{"compound": "monoclinic KLaAl₂As₂", "space_group": "Pm, No. 6", "method": "PET-OMAD-S (machine-learned potential)", "remark": "without LO-TO splitting", "maximum zone-center phonon frequency (no LO-TO splitting) [cm-1]": 330}
{"compound": "trigonal GaB₂Al₃P₆", "space_group": "P31m, No. 157", "method": "PET-OMat-S (machine-learned potential)", "remark": "without LO-TO splitting", "maximum zone-center phonon frequency (no LO-TO splitting) [cm-1]": 658}
{"compound": "rhombohedral Bi₂Se₃", "system": "+2% biaxial strain in the (0001) plane", "experiment": "unstrained Bi2Se3 (R-3m): highest zone-centre phonon = 174.5 cm⁻¹ (single crystal, Raman scattering)", "method": "PET-OMat-S+D3(BJ) (machine-learned potential)", "remark": "without LO-TO splitting", "maximum zone-center phonon frequency (no LO-TO splitting) [cm-1]": 167}
{"compound": "orthorhombic HfZrNb₂N₄", "space_group": "Pmmm, No. 47", "method": "MACE-MPA-0 (machine-learned potential)", "remark": "without LO-TO splitting", "maximum zone-center phonon frequency (no LO-TO splitting) [cm-1]": 514}
{"compound": "trigonal Al₃PAsSb", "space_group": "P3m1, No. 156", "method": "DFT-PBE", "remark": "without LO-TO splitting", "maximum zone-center phonon frequency (no LO-TO splitting) [cm-1]": 407}
{"compound": "Heusler LuCu₂In", "space_group": "Fm3̄m, No. 225", "method": "DFT (r2SCAN)", "remark": "without LO-TO splitting", "maximum zone-center phonon frequency (no LO-TO splitting) [cm-1]": 162}
{"compound": "orthorhombic TaRe", "space_group": "Cmmm, No. 65", "system": "-0.5% uniaxial strain along [010]", "method": "PET-OMat-S (machine-learned potential)", "remark": "without LO-TO splitting", "maximum zone-center phonon frequency (no LO-TO splitting) [cm-1]": 196}
{"compound": "monoclinic Nb₂VRe", "space_group": "P2/m, No. 10", "system": "-1% uniaxial strain along [010]", "method": "PET-OMat-S (machine-learned potential)", "remark": "without LO-TO splitting", "maximum zone-center phonon frequency (no LO-TO splitting) [cm-1]": 279}